Simulation summary

Task: estimate the r2SCAN with HSE06 band edges result for the V_Ca defect in monoclinic Ba3Ca2Si2N6 [C2/c].
Answer: emission width at 300 K (electron capture at charge -1) 0.40 eV

Task: estimate the r2SCAN result for a (100) slab of monoclinic Ca5Rh2 [C2/c] (outermost layer Ca, subsurface Rh).
Answer: tensile surface stress averaged over directions 1.1 N/m

Task: estimate the r2SCAN result for the (001) surface of Ti2GeSi [P21/m] (ending in Ge over Ti).
Answer: surface energy 2.12 J/m2

Q: What does HSE06 give for a (102) slab of orthorhombic BiInS3 [Pnma] (outermost layer S, subsurface Bi, from the bulk band edges)?
A: The electron affinity is 4.26 eV.

Q: What does r2SCAN give for the (100) surface of Ba2PdGa10 [I4/mmm] (ending in Ba2PdGa10 over Ba2PdGa10)?
A: The work function is 3.70 eV.

Task: estimate the r2SCAN result for a (110) slab of monoclinic Ag3PdF7 [Cm] (outermost layer Ag, subsurface F, from the bulk band edges).
Answer: ionization potential 7.26 eV

Task: estimate the r2SCAN result for NaAg2 [Fd-3m].
Answer: volume 20.7 Å³/atom
Experiment gives it a volume of 20.72 Å³/atom (diffraction).

Q: What does r2SCAN+rVV10 with HSE06 band edges give for the O_Se defect in 2H β-gallium monoselenide (in the growth that favours it most)?
A: The formation energy with Fermi level at valence band top (charge 0) is 0.93 eV, the formation energy with Fermi level at valence band top (charge -1) is 3.08 eV and the formation energy with Fermi level at valence band top (charge -2) is 4.93 eV.

Q: What does r2SCAN give for the (110) surface of Li6O(PO4)Br [F-43m] (ending in 2 Li over O, from the bulk band edges)?
A: The ionization potential is 6.15 eV.

Q: What does r2SCAN give for a substitutionally disordered alloy of Ru0.75Ir0.25O2 [P42/mnm]?
A: The formation energy is -1.14 eV/atom.

Q: What does r2SCAN+rVV10 with HSE06 band edges give for the As_i defect in cubic Ca3AsCl3 [Pm-3m] (in the growth that favours it most)?
A: The formation energy with Fermi level in mid gap is 2.20 eV.

Q: What does r2SCAN with HSE06 band edges give for the V_S defect in orthorhombic Ag2HgSiSe2S2 [Fmm2] (in the growth that favours it most) (remark: further charges may be stable)?
A: The formation energy with Fermi level in mid gap is 1.52 eV.